Simulation summary

When Ta4Ge2C3 in P-3m1 is calculated with a learned potential, on a structure that the potential relaxed and DFT didn't, the mean atomic volume of the structure optimised with a machine-learned potential and not with DFT is 13.12 Å³ per atom, the ΔEf with both energy and relaxation from an ML potential instead of DFT is -0.545 eV/atom and the ML-potential decomposition energy (negative if stable, structure relaxed by the potential and not by DFT) is 45 meV/atom.
We ran a learned potential, on a structure that the potential relaxed and DFT didn't on Cd2Nd2Sr2H in I-4 and found that its mean atomic volume of the structure optimised with a machine-learned potential and not with DFT is 29.19 Å³ per atom, its ΔEf with both energy and relaxation from an ML potential instead of DFT is -0.279 eV/atom and its ML-potential decomposition energy (negative if stable, structure relaxed by the potential and not by DFT) is 53 meV/atom.
We ran a learned potential, on a structure that the potential relaxed and DFT didn't on CuTi2N in P63/mmc and found that its mean atomic volume of the structure optimised with a machine-learned potential and not with DFT is 12.42 Å³ per atom, its ΔEf with both energy and relaxation from an ML potential instead of DFT is -0.894 eV/atom and its ML-potential decomposition energy (negative if stable, structure relaxed by the potential and not by DFT) is 107 meV/atom.
We ran a learned potential, on a structure that the potential relaxed and DFT didn't on Ge5As in R-3m and found that its mean atomic volume of the structure optimised with a machine-learned potential and not with DFT is 22.42 Å³ per atom, its ΔEf with both energy and relaxation from an ML potential instead of DFT is 0.030 eV/atom and its ML-potential decomposition energy (negative if stable, structure relaxed by the potential and not by DFT) is 48 meV/atom.
We ran a learned potential, on a structure that the potential relaxed and DFT didn't on Na3Mo3Sb2As in P21/m and found that its mean atomic volume of the structure optimised with a machine-learned potential and not with DFT is 25.46 Å³ per atom, its ΔEf with both energy and relaxation from an ML potential instead of DFT is -0.203 eV/atom and its ML-potential decomposition energy (negative if stable, structure relaxed by the potential and not by DFT) is 129 meV/atom.
We ran a learned potential, on a structure that the potential relaxed and DFT didn't on Ni2Si in Fm-3m and found that its mean atomic volume of the structure optimised with a machine-learned potential and not with DFT is 12.19 Å³ per atom, its ΔEf with both energy and relaxation from an ML potential instead of DFT is -0.357 eV/atom and its ML-potential decomposition energy (negative if stable, structure relaxed by the potential and not by DFT) is 194 meV/atom. In the lab, Ni2Si (Pnma) shows a formation enthalpy of -140.7 kJ/mol, or -0.4861 eV/atom (298 K). In the lab, Ni2Si (P63/mmc) shows a volume of 10.51 Å³/atom (diffraction).
We ran a learned potential, on a structure that the potential relaxed and DFT didn't on Ni2ZrP2 in I4/mmm and found that its mean atomic volume of the structure optimised with a machine-learned potential and not with DFT is 12.82 Å³ per atom, its ΔEf with both energy and relaxation from an ML potential instead of DFT is -0.915 eV/atom and its ML-potential decomposition energy (negative if stable, structure relaxed by the potential and not by DFT) is 95 meV/atom.
We ran a learned potential, on a structure that the potential relaxed and DFT didn't on BaLa3Cu3IO12 in R-3c and found that its mean atomic volume of the structure optimised with a machine-learned potential and not with DFT is 12.66 Å³ per atom, its ΔEf with both energy and relaxation from an ML potential instead of DFT is -2.087 eV/atom and its ML-potential decomposition energy (negative if stable, structure relaxed by the potential and not by DFT) is 93 meV/atom.
When BaGe2Bi in R-3m is calculated with a learned potential, on a structure that the potential relaxed and DFT didn't, the mean atomic volume of the structure optimised with a machine-learned potential and not with DFT is 28.15 Å³ per atom, the ΔEf with both energy and relaxation from an ML potential instead of DFT is -0.426 eV/atom and the ML-potential decomposition energy (negative if stable, structure relaxed by the potential and not by DFT) is 103 meV/atom.
When AlLaN2 in I-42d is calculated with a learned potential, on a structure that the potential relaxed and DFT didn't, the mean atomic volume of the structure optimised with a machine-learned potential and not with DFT is 13.95 Å³ per atom, the ΔEf with both energy and relaxation from an ML potential instead of DFT is -1.350 eV/atom and the ML-potential decomposition energy (negative if stable, structure relaxed by the potential and not by DFT) is 191 meV/atom.
We ran a learned potential, on a structure that the potential relaxed and DFT didn't on AgY4As5 in I4/m and found that its mean atomic volume of the structure optimised with a machine-learned potential and not with DFT is 23.61 Å³ per atom, its ΔEf with both energy and relaxation from an ML potential instead of DFT is -1.226 eV/atom and its ML-potential decomposition energy (negative if stable, structure relaxed by the potential and not by DFT) is 195 meV/atom.
When InSbTe in Pnma is calculated with a learned potential, on a structure that the potential relaxed and DFT didn't, the mean atomic volume of the structure optimised with a machine-learned potential and not with DFT is 32.19 Å³ per atom, the ΔEf with both energy and relaxation from an ML potential instead of DFT is -0.286 eV/atom and the ML-potential decomposition energy (negative if stable, structure relaxed by the potential and not by DFT) is -9 meV/atom.